monoclinic In2O3 (indium(III) oxide) in C2/m, uniaxial [100] strain of -1.5% by PET-OMAD-S (machine-learned potential) (remark: without LO-TO splitting) => highest-frequency Γ mode without LO–TO splitting 646 cm-1 [expt.: unstrained In2O3 (cubic bixbyite, Ia-3): highest zone-centre phonon = 636.2 cm⁻¹ (single crystal, 10 K, Raman spectroscopy)]